First-principles data

## Ba<sub>2</sub>O<sub>4</sub>Pd in Cmmm
r2SCAN+D3(BJ) results
remark: without LO-TO splitting
top zone-centre optical mode: 494 cm^-1

## AgCuIn<sub>2</sub>Te<sub>4</sub> in I-4, P = 4 GPa
rev-vdW-DF2 results
theoretical direct band gap: 0.230 eV

## GeN<sub>2</sub>PV<sub>4</sub> in P-6m2
PET-OMat-S (machine-learned potential) results
heat of formation: -0.85 eV per atom

## AuNiO<sub>2</sub> in R-3m
DFT-PBEsol results
net spin moment: 0.21 μB per atom

## ordered Zr<sub>0.25</sub>Ti<sub>0.75</sub>S<sub>2</sub> in P1
DFT-PBEsol results
average volume per atom: 17.9 Å³ per atom

## BrHLu in R-3m
r2SCAN+D3(BJ) results
heat of formation: -1.47 eV per atom

## Ag<sub>3</sub>Ga in P-6m2
DFT-PBEsol results
room-temperature resistivity: 5.4 uOhm cm

## As<sub>2</sub>AuCs<sub>4</sub>Cu in C2/m, uniaxially strained by +1.5% along [100]
DFT-r2SCAN results
remark: without LO-TO splitting
top zone-centre optical mode: 261 cm^-1

## Co<sub>2</sub>LiSn in Fm-3m
DFT-PBEsol results
elastic stiffness constant C<sub>44</sub>: 100.9 GPa
ν<sub>H</sub>: 0.281
longitudinal wave speed c<sub>L</sub> in a polycrystal: 5.458 km s⁻¹
polycrystalline shear wave velocity: 3.014 km s⁻¹
Debye characteristic temperature from elastic data: 430.6 K

## AgLaSi in I4<sub>1</sub>md
DFT (LDA) results
density of states within about 0.2 eV of the Fermi energy: 0.823 states/eV per atom

## cubic perovskite BaNbO3 in Pm-3m
DFT (LDA) results
density of states within about 0.4 eV of the Fermi energy: 0.250 states/eV per atom

## BrI in Cmcm
PET-OMat-S+D3(BJ) (machine-learned potential) results
remark: doubtful: it relaxed to a cell whose proportions differ from the given one's by over 8%; without LO-TO splitting
top zone-centre optical mode: 181 cm^-1

## β-GaS in P63/mmc, +2.4% shear strain between [1-100] and [0001]
evGW0@r2SCAN results
theoretical band gap: 2.90 eV
experiment: unstrained GaS (P63/mmc): band gap 2.5 eV

## P<sub>4</sub>ReTaW<sub>2</sub> in P-6m2
DFT-HSE06 results
density of states within about 0.2 eV of the Fermi energy: 0.367 states/eV per atom

## orthorhombic SnCaBaO4 in Cmcm
DFT-PBEsol results
average volume per atom: 15.0 Å³ per atom

## Ti<sub>3</sub>Y in P6<sub>3</sub>/mmc, fixed YZr<sub>3</sub> cell
DFT-PBEsol results
theoretical band gap: 0.00 eV

## PtSSe in R-3m, [1-100], [0001] shear strain component = +3.6%
r2SCAN+D3(BJ) results
ΔE vs. the undeformed cell: 0.932 meV per atom
tangential stress: 0.348 GPa

## C<sub>3</sub>Mo<sub>4</sub>N<sub>3</sub>Ta<sub>2</sub> in P3m1
DFT-PBEsol results
density of states within about 0.4 eV of the Fermi energy: 0.381 states/eV per atom
Voigt–Reuss–Hill shear modulus: 182.8 GPa
Young's modulus (Voigt–Reuss–Hill average): 469.1 GPa
elastic stiffness constant C<sub>11</sub>: 627.7 GPa
elastic stiffness constant C<sub>12</sub>: 243.8 GPa
elastic stiffness constant C<sub>13</sub>: 209.6 GPa

## NbS<sub>3</sub>TeTi in P3m1
HSE06+D3(BJ) results
lowest zone-center optical phonon frequency (negative if imaginary): 33.49 cm^-1

## Co<sub>2</sub>PSiY in I4mm
mBEEF results
net spin moment: 0.25 μB per atom

## GaIrNb in P-62m
SG4 results
density of states within about 0.2 eV of the Fermi energy: 0.377 states/eV per atom

## GaNZr<sub>2</sub> in P6<sub>3</sub>/mmc, fixed Ti<sub>2</sub>GaN cell
DFT-PBEsol results
density of states within about 0.2 eV of the Fermi energy: 0.258 states/eV per atom

## O<sub>3</sub>Te in R-3c, +3% strain along the [0001] axis, no transverse cell relaxation
DFT-r2SCAN results
lowest zone-center optical phonon frequency (negative if imaginary): 217.2 cm^-1
mean clamped-ion dielectric constant: 4.726
directionally averaged long-wavelength refractive index: 2.174

## SrZnC2O6 in R-3, +1.5% biaxial strain in the (10-10) plane, other dimensions held
DFT-r2SCAN results
lowest zone-center optical phonon frequency (negative if imaginary): 88.46 cm^-1
mean clamped-ion dielectric constant: 2.817
directionally averaged long-wavelength refractive index: 1.678

## Mg2CdZnSe4 in Cm, +1.6% biaxial strain in the (001) plane, other dimensions held
DFT-r2SCAN results
lowest zone-center optical phonon frequency (negative if imaginary): 47.84 cm^-1
mean clamped-ion dielectric constant: 5.199
directionally averaged long-wavelength refractive index: 2.280

## MgSc2Pd3 in P4/mmm, +2.4% uniaxial strain along [110]
DFT-r2SCAN results
ΔE vs. the undeformed cell: 4.122 meV per atom
σ (uniaxial, tension positive): 3.031 GPa

## Co<sub>2</sub>W in Fd-3m
DFT-HSE06 results
net spin moment: 1.47 μB per atom

## Ba3SrHf4O12 in Amm2, +1.2% biaxial strain in the (001) plane
DFT-r2SCAN results
lowest zone-center optical phonon frequency (negative if imaginary): -42.26 cm^-1
mean clamped-ion dielectric constant: 4.264
directionally averaged long-wavelength refractive index: 2.065

## Ge<sub>2</sub>NbSn in Pmc2<sub>1</sub>
DFT-PBEsol results
remark: without LO-TO splitting
top zone-centre optical mode: 261 cm^-1

## L10 CoPt, uniaxially strained by -1% along [001]
TM results
net spin moment: 1.13 μB per atom
experiment: unstrained CoPt (P4/mmm): net moment 1.2 μB/atom

## S<sub>5</sub>SeSn<sub>2</sub>Zr in P3m1
MACE-MPA-0+D3(BJ) (machine-learned potential) results
Voigt–Reuss–Hill shear modulus: 24.40 GPa
Young's modulus (Voigt–Reuss–Hill average): 58.53 GPa
elastic stiffness constant C<sub>11</sub>: 134.8 GPa
elastic stiffness constant C<sub>12</sub>: 39.29 GPa
elastic stiffness constant C<sub>13</sub>: 7.00 GPa
elastic stiffness constant C<sub>33</sub>: 23.29 GPa

## In4GaP3Sb2 in Imm2
HISS results
theoretical direct band gap: 0.719 eV